Computed values

With r2SCAN+D4, we obtain for rhombohedral bismuth(III) telluride in R-3m, rhombohedral a G-modulus of 17 GPa and a Young's modulus of elasticity of 42 GPa. Experiment gives Bi2Te3 (R-3m) a shear modulus of 18 GPa (polycrystal, 300 K, resonant ultrasound) and a Young's modulus of 32 GPa.
Calculations on VCo4Zn3 in P4/mmm, tetragonal with DFT-r2SCAN yield a max. atomic moment of 1.28 μB, a J_s of 0.00 T and a Fermi-level spin polarization magnitude of 0.00 %.
With DFT-r2SCAN, we obtain for the (101) surface of FeCo4Al in C2/m, monoclinic a work function φ of 4.8 eV.
Calculations on Zn3Al2Te6 in C2 (temperature: 300) with r2SCAN+rVV10 yield a lattice thermal conductivity along the most conductive direction at room temperature (BTE, r2SCAN) of 6.48 W/mK, a Tr(κ_L)/3 of the isotopically pure material at room temperature (BTE, r2SCAN functional) of 6.11 W/mK, a 4-phonon to total scattering rate ratio for heat-carrying modes (phonon BTE, r2SCAN, 300 K) of 9.9 %, a r2SCAN BTE mean free path Λ_50 at 50% thermal conductivity accumulation at room temperature of 131.6 nm, a κ_lat along the a axis at room temperature from the phonon Boltzmann equation in r2SCAN of 6.30 W/mK and a b-axis lattice thermal conductivity at room temperature from the Boltzmann transport equation with r2SCAN of 5.18 W/mK.
With DFT-r2SCAN, we obtain for the (201) surface of LaNi4Pt in Cmmm, orthorhombic a work function φ of 3.9 eV.
With DFT-r2SCAN, we obtain for CaNiIn2 in Cmcm, orthorhombic a magnetic moment of 0.0 μB/atom.
Calculations on Lu3Sb5O12 in I-43m, cubic (temperature: 300, grain: 20) with DFT-PBEsol yield a c-axis lattice thermal conductivity at room temperature (BTE, PBEsol) of 1.22 W/mK.
Calculations on Li2HgSiSe4 in I-42m, tetragonal with DFT-r2SCAN yield a lattice thermal conductivity along the most conductive direction at room temperature (BTE, r2SCAN) of 2.24 W/mK.
With optB86b-vdW, we obtain for Al2CS in I-42d, tetragonal a crystal density of 2.65 g/cm³ and an energy relative to competing phases of -27 meV/atom.
With DFT-r2SCAN, we obtain for AgMg2InTe4 in I-42m a r2SCAN λ_ep at a hole doping of 0.1 h⁺/atom of 0.56, a r2SCAN logarithmically averaged phonon energy ħω_log at a doping of 0.1 holes per atom of 4.1 meV, a superconducting critical temperature T_c at a hole doping of 0.1 per atom (anisotropic theory, r2SCAN) of 0.7 K and a superconducting critical temperature T_c at a hole concentration of 0.1 per atom in r2SCAN of 0.7 K.
Calculations on SrSbO2Cl in Cmcm, orthorhombic (temperature: 300, mass of: Sr, mass: 207.2) with Boltzmann equation in r2SCAN+rVV10, with Sr's mass set to 207.2 yield a Tr(κ_ph)/3 at room temperature from the phonon Boltzmann equation at the r2SCAN level, with one atomic species assigned a different mass of 3.97 W/mK, a phonon thermal conductivity κ_ph in the highest-κ direction at room temperature, from the Boltzmann equation with r2SCAN and a modified mass for one element of 7.05 W/mK, a lowest directional κ_L at room temperature (r2SCAN, phonon BTE, mass of one element altered) of 1.74 W/mK, a κ_lat anisotropy ratio (max/min) at room temperature from the r2SCAN phonon BTE with mass substitution on a single element of 4.05, an isotopically pure average lattice thermal conductivity at room temperature (r2SCAN, BTE, one element's mass changed) of 4.00 W/mK and a r²SCAN BTE mode-averaged phonon linewidth normalized by frequency at room temperature with mass substitution on one element of 2.04 %.
With DFT-r2SCAN, we obtain for inverse trirutile Mn2TeO6 in P21/c a ΔE_f of -1.6 eV atom⁻¹.
Calculations on Ti3C2S in P63/mmc, hexagonal with r2SCAN+rVV10, with independent particles yield a film k at 193 nm of 1.95 and a film n at 193 nm of 1.91.
With r2SCAN+rVV10, we obtain for Ti2NbPd in P4/mmm, tetragonal a crystal density of 7.55 g/cm³, an energy relative to competing phases of 16 meV/atom, an E_coh per atom of 5.59 eV atom⁻¹ and an electronic DOS g(E_F) of 0.77 per eV per atom.
Calculations on La2PSe in R-3m with DFT-r2SCAN yield a r2SCAN electron-phonon resistivity at room temperature in the lowest-resistivity direction, including any SOC correction of 20.04 uOhm cm.
Calculations on the (11-23) surface of Ca4Al2Si2O11 in R-3c, rhombohedral with DFT-r2SCAN yield a surface energy of 1.4 J/m^2.
With Boltzmann equation in r2SCAN+rVV10, with Bi's mass set to 138.9, we obtain for tetragonal BiOI in P4/nmm (temperature: 300, mass of: Bi, mass: 138.9) a Tr(κ_ph)/3 at room temperature from the phonon Boltzmann equation at the r2SCAN level, with one atomic species assigned a different mass of 3.31 W/mK, a phonon thermal conductivity κ_ph in the highest-κ direction at room temperature, from the Boltzmann equation with r2SCAN and a modified mass for one element of 4.68 W/mK, a lowest directional κ_L at room temperature (r2SCAN, phonon BTE, mass of one element altered) of 0.56 W/mK, a κ_lat anisotropy ratio (max/min) at room temperature from the r2SCAN phonon BTE with mass substitution on a single element of 8.35, an isotopically pure average lattice thermal conductivity at room temperature (r2SCAN, BTE, one element's mass changed) of 3.31 W/mK and a r²SCAN BTE mode-averaged phonon linewidth normalized by frequency at room temperature with mass substitution on one element of 4.56 %.
With DFT-HSE06, we obtain for FeB2 in Pnma a theoretical direct gap E_g^dir of 1.40 eV.
With r2SCAN+rVV10, for the best-conducting or the mean polarisation, we obtain for Y4ZnTe3 in Cmcm, orthorhombic (wavelength: 633, thickness: 10) (remark: above a zero of ε1 at 2.15 eV that is too damped to count) a lowest plasmon energy for the most conductive or the average polarisation of 15.37 eV.
Calculations on K4BeAs2 in R-3m, rhombohedral with DFT-r2SCAN yield a lattice thermal conductivity along the most conductive direction at room temperature (BTE, r2SCAN) of 1.31 W/mK and a lattice thermal conductivity enhancement on isotopic purification at room temperature (r2SCAN) of 0.1 %.
Calculations on the (110) surface of SrNiIn4 in Cmcm, orthorhombic (non-spin-polarized) with DFT-r2SCAN yield a work function φ of 3.5 eV.
Calculations on LiLa2OsO6 in P21/c with Boltzmann equation in r2SCAN yield a fraction of the phonon thermal conductivity carried by interband tunneling at room temperature (r2SCAN BTE) of 11.00 % and an average frequency-normalised phonon linewidth at room temperature (Boltzmann transport, r2SCAN) of 3.40 %.
With r2SCAN+U, we obtain for PbFeO(BO3) in Pnma, orthorhombic a ΔE_f of -2.0 eV atom⁻¹.
With DFT-r2SCAN, we obtain for the (100) surface of NiAuGa4 in P4/mmm, tetragonal (non-spin-polarized) a work function φ of 4.5 eV.